Computed values

When ScAlN₂ (scandium aluminum nitride) (I4₁/amd) is calculated with MACE-MPA-0+D3(BJ) (machine-learned potential), the formation energy is -1.65 eV per atom.
We ran SevenNet-0 (machine-learned potential) on Ni₄AlSi (nickel aluminum silicide) (P6̄m2) and found that its formation energy is -0.52 eV per atom.
When Ta₂NbCN₂ (Pm) is calculated with WC (remark: doubtful: it includes the strain energy of another functional's geometry), the formation energy is -1.15 eV per atom.
We ran r2SCAN on intermetallic MoNi₂Al (Fm3̄m) and found that its formation energy is -0.18 eV per atom.
We ran PBEsol on PbSi₄C₄Sn (P3m1) (remark: doubtful: it includes the strain energy of another functional's geometry) and found that its formation energy is 0.29 eV per atom.
We ran PBEsol on AlIn₃SbP₃ (R3m) and found that its formation energy is -0.19 eV per atom.
When Zn₂HgS₃ (zinc mercury sulfide) (P3m1) is calculated with MACE-MPA-0 (machine-learned potential), the formation energy is -0.56 eV per atom.
When Cs3YbF6 (Fm-3m) is calculated with PBE (remark: doubtful), the formation energy is -3.07 eV per atom.
When SnSrTi₂O₆ (tin strontium titanium oxide) (P4/mmm) is calculated with revTPSS (remark: doubtful: it includes the strain energy of another functional's geometry), the formation energy is -2.71 eV per atom.
We ran PBE on monoclinic potassium hexabromostannate(IV) and found that its formation energy is -1.29 eV per atom. Measurements on it find a formation enthalpy of -1214 kJ/mol (at 298 K, by solution calorimetry).
When Pd₂GeSi (C222) is calculated with PBEsol, the formation energy is -0.31 eV per atom.
We ran PBEsol on MgZn6O7 (R3m) and found that its formation energy is -1.63 eV per atom.
When CdZnAsBr (R3m) is calculated with PET-MAD-S 1.6+D3(BJ) (machine-learned potential), the formation energy is -0.42 eV per atom.
We ran PBEsol on hafnium(IV) silicate (C2/c) and found that its formation energy is -3.06 eV per atom. Measurements on HfSiO4 (I41/amd) find a formation enthalpy of -2050 kJ/mol (powder, 298 K, drop solution calorimetry).
When Sc₂GaYN₄ (scandium gallium yttrium nitride) (Imm2) is calculated with PET-OMat-S (machine-learned potential), the formation energy is -1.35 eV per atom.
We ran revPBE on PbSnGe2 (R3m) (remark: doubtful: it includes the strain energy of another functional's geometry) and found that its formation energy is 0.15 eV per atom.